1. Hg4MgSeTe4 [I-4]: LDA average volume per atom 33 Å^3/atom
2. B2 TaRu [Pm$\bar{3}$m, #221]: PBE average volume per atom 16 Å^3/atom; vs measured: volume 16.19 Å³/atom (diffraction)